Formula, Symmetry, Case, measured, Theory, Remark, Volume [Å³/atom]
VTiSi4, F222, -, -, PET-OMat-S (machine-learned potential), -, 13.5
SnGe3, "P6_3mc, No. 186", "biaxial ε_∥ = -0.5%, (0001) plane", -, DFT-PBEsol, -, 25.5
Ge5Si3, "P3m1, No. 156", uniaxially strained by +2.4% along [1-100], -, DFT-PBEsol, -, 21.9
GaAl2P2As, P3m1, -, -, TPSS, -, 21.5
BeLiP, "P4/nmm, No. 129", -, volume 13.15 Å³/atom (diffraction), PBE+D3(BJ), -, 12.3
MoReS2Te2, Imm2, +1.2% biaxial strain in the (001) plane, -, DFT-PBEsol, -, 21.5
SnS2O6, "Pa-3, No. 205", -, -, DFT-PBEsol, -, 14.2
MoReO6, "P6/mmm, No. 191", "biaxial ε_∥ = +2%, (10-10) plane", -, DFT-PBEsol, -, 15.3
18R-zinc sulfide, -, "biaxial ε_∥ = +1.5%, (0001) plane", "unstrained ZnS (8-layer polytype, P63mc): volume 19.71 Å³/atom (diffraction)", Stillinger-Weber (force field), -, 20.0
Mo2WNbS8, "Pmm2, No. 25", "biaxial ε_∥ = -3%, (010) plane", -, GFN1-xTB (tight binding), doubtful: it relaxed to a cell whose proportions differ from the given one's by over 8%, 16.3
tetragonal cesium lead iodide, -, "biaxial ε_∥ = -3%, (001) plane", "unstrained CsPbI3 (Pnma): volume 47.46 Å³/atom (295 K, diffraction)", DFT-PBEsol, -, 44.8
Pb2ZrTiO6, I4mm, -, -, DFT-PBEsol, -, 13.3
Ge2STe, Cm, -1% biaxial strain in the (100) plane, -, MACE-MPA-0 (machine-learned potential), -, 24.7
GeBi4Te7, "P-3m1, No. 164", -, -, rev-vdW-DF2, -, 33.3
perovskite cadmium metastannate, -, -, -, DFT-PBE, -, 12.7
B2NSb, "P-6m2, No. 187", -, -, r2SCAN+rVV10, -, 15.8